Calculated properties

YSiGeNbS8 [I-4m2], -1% biaxial strain in the (001) plane | DFT (LDA) | average volume per atom: 20.7 A^3/atom
NiPtSi2 [Pmn2_1, orthorhombic] | DFT-PBEsol | average volume per atom: 13.4 A^3/atom
In2PSb [P3m1, trigonal] | PET-OMAD-S (machine-learned potential) | average volume per atom: 29.8 A^3/atom
Ga4AlP5 [R3m] | SevenNet-0+D3(BJ) (machine-learned potential) | average volume per atom: 20.2 A^3/atom
CsKClI [P4/mmm, tetragonal], pressure: 1 GPa | WC | average volume per atom: 42.3 A^3/atom
Cd2SSe [P3m1, trigonal] | DFT (LDA) | average volume per atom: 25.7 A^3/atom
Zr2PbBaO6 [P4/mmm, tetragonal] | DFT (LDA) | average volume per atom: 14.2 A^3/atom
SnCuAg [I4/mmm, tetragonal] | DFT (r2SCAN) | average volume per atom: 18.4 A^3/atom
NiTiSi [P-62m, hexagonal] | DFT-PBEsol | average volume per atom: 12.8 A^3/atom; vs observed: NiTiSi (Pnma): volume 13.19 Å³/atom (diffraction)
PtCdH6 [R-3m, rhombohedral] | PBE+D3(BJ) | average volume per atom: 10.7 A^3/atom
C [Fd-3m, cubic] | GFN1-xTB (tight binding) | average volume per atom: 5.6 A^3/atom; vs observed: volume 5.67 Å³/atom (diffraction)
PbTiBa2O6 [Amm2, orthorhombic], biaxially strained by +3% in the (001) plane | DFT (r2SCAN) | average volume per atom: 15.2 A^3/atom
Li5F3Cl2 [R-3m, rhombohedral], pressure: 3 GPa | DFT (LDA) | average volume per atom: 10.3 A^3/atom
Cu5Sn2Te7 [C2, monoclinic], ε_[001] = -1%, uniaxial | DFT-PBEsol | average volume per atom: 27.2 A^3/atom
Mo [Im-3m, cubic] | DFT-PBE | average volume per atom: 15.8 A^3/atom; vs observed: volume 15.59 Å³/atom (diffraction)
Hg4CdTe5 [I-4m2, tetragonal], biaxially strained by +1.5% in the (100) plane | PET-OMat-S+D3(BJ) (machine-learned potential) | average volume per atom: 35.7 A^3/atom
high tridymite (SiO2), biaxially strained by +1.2% in the (0001) plane | DFT-PBEsol | average volume per atom: 17.4 A^3/atom; vs observed: unstrained SiO2 (P63/mmc): volume 15.23 Å³/atom (diffraction)
Sc4AlN5 [C2/m], -2% biaxial strain in the (010) plane | PET-OMat-S (machine-learned potential) | average volume per atom: 10.6 A^3/atom
Ta2HfC3 [Immm, orthorhombic] | DFT-PBEsol | average volume per atom: 11.3 A^3/atom
CdSnO2 [P4mm], at 1 GPa | r²SCAN+rVV10 | average volume per atom: 16.2 A^3/atom
SnGe4Te5 [Cm, monoclinic] | DFT-PBEsol | average volume per atom: 27.1 A^3/atom
CoCuSr2O6 [P4/mmm, tetragonal], ε_[100] = -1%, uniaxial | DFT-PBEsol | average volume per atom: 11.0 A^3/atom
PdCo2 [I4/mcm, tetragonal] | DFT-PBEsol | average volume per atom: 13.2 A^3/atom
rock-salt KF | MS2 | average volume per atom: 18.8 A^3/atom; vs observed: volume 19.11 Å³/atom (diffraction)